Calculated properties

At the revPBE level, YAlO3 (I4/mcm) shows a theoretical smallest valence-to-conduction band gap at the same k-point of 3.758 eV.
At the PBEsol level, K4PbI6 (Pbam) (lattice parameters set to Tl4PbI6 values) shows a theoretical smallest valence-to-conduction band gap at the same k-point of 2.969 eV.
At the GW (G0W0@PBE) level, ordered Sc1.5Ga0.5YN3 (R3) shows a theoretical smallest valence-to-conduction band gap at the same k-point of 3.148 eV.
At the optB86b-vdW level, InB7N8 (Cmm2) (under 4 GPa pressure) shows a theoretical smallest valence-to-conduction band gap at the same k-point of 2.618 eV.
At the r²SCAN level, a sheet of Al5InTe3Se3 (+2% biaxial strain in its plane) shows a theoretical smallest valence-to-conduction band gap at the same k-point of 1.950 eV.
At the HSE06@PBE level, PbSnHf2O6 (P4/mmm) (at 3 GPa) shows a theoretical smallest valence-to-conduction band gap at the same k-point of 3.053 eV.
According to PBEsol, CdZnTe2 (P3m1) has a theoretical smallest valence-to-conduction band gap at the same k-point of 0.706 eV.
According to GFN1-xTB (tight binding), SiC5 (P3m1) has a theoretical smallest valence-to-conduction band gap at the same k-point of 2.594 eV.
According to HSE06@PBE, ordered InGa0.5Al0.5O3 (Cm) ([010] axis strained uniaxially by -0.8%) has a theoretical smallest valence-to-conduction band gap at the same k-point of 3.305 eV.
Experiment gives SnO (P4/nmm) a smallest direct gap of 2.27 eV. According to LDA, SnO (Pmn21) has a theoretical smallest valence-to-conduction band gap at the same k-point of 1.862 eV.
According to HSE06@PBE, SnWO5 (Pm) has a theoretical smallest valence-to-conduction band gap at the same k-point of 2.909 eV.
In the lab, unstrained KSrCO3F (P-6m2) shows an optical gap of 6.36 eV (single crystal, UV transmission cut-off wavelength). At the HSE06@PBE level, KSrCO3F (P-6m2) (lattice parameters set to KCaCO3F values) shows a theoretical smallest valence-to-conduction band gap at the same k-point of 6.331 eV.